When WO3 (tungsten(VI) oxide) (R-3c) (keeping the TeO3 lattice) is calculated with GGA-PBE, the mean nearest-neighbour (NN) spacing is 1.908 angstrom and the average distance from the W site to its 6 nearest neighbors is 1.908 angstrom.

When NbW3S8 (P-6m2) (at 1 GPa) is calculated with PBE+D3(BJ), the volume is 17.4 Å³ per atom.

When MgZnTe2 (Pmc2_1) is calculated with GGA-PBE, the volume is 32.0 Å³ per atom.

When SnO2 (stannic oxide) (P4_2/nmc) is calculated with PET-OMAD-S (machine-learned potential), the volume is 11.4 Å³ per atom. When SnO2 (P42/mnm) is measured, the volume is 11.92 Å³/atom (diffraction).

We ran PBE+D3(BJ) on Ga2SeTe2 (R-3m) and found that its theoretical density is 6.486 g cm⁻³, its mean nearest-neighbour (NN) spacing is 2.737 angstrom, its lattice parameter along the a axis is 3.967 angstrom, its c-axis lattice parameter is 26.69 angstrom and its average distance from the Ga site to its 6 nearest neighbors is 2.770 angstrom.

When rhombohedral YOF (R-3m) (started as C2/m) is calculated with r²SCAN, the total energy with respect to the P4/nmm structure is -16.89 meV per atom.

When BaSrF2Cl2 (Imma) is calculated with r²SCAN, the largest Cl–ligand distance in the first coordination shell is 3.670 angstrom.

When hexagonal GST-225 (biaxially strained by -3% in the (0001) plane) is calculated with HSE (remark: doubtful: the run may have ended in a false, metastable or unconverged electronic or spin state), the computed Eg is 0.00 eV. In experiments on unstrained Ge2Sb2Te5 (hexagonal, P-3m1), the optical gap is 0.5 eV.

When Hf2ZrTiO8 (P-42m) (biaxially strained by +1.5% in the (001) plane) is calculated with GGA-PBEsol (remark: without LO-TO splitting), the maximum zone-center phonon frequency (no LO-TO splitting) is 719 cm⁻¹.

When Pd (Fm-3m) is calculated with WC+SOC, the DOS within ~0.2 eV of EF is 2.171 states/eV per atom and the mean Fermi velocity ⟨vF⟩ is 2.765 10⁵ m/s.

When TaNbCN (P4/mmm) is calculated with rSCAN, the DOS within ~0.2 eV of EF is 0.390 states/eV per atom and the mean Fermi velocity ⟨vF⟩ is 8.884 10⁵ m/s.

We ran PBEsol0 on YScAlN3 (Imm2) (keeping the YScGaN3 lattice) and found that its computed minimum direct energy gap is 3.060 eV.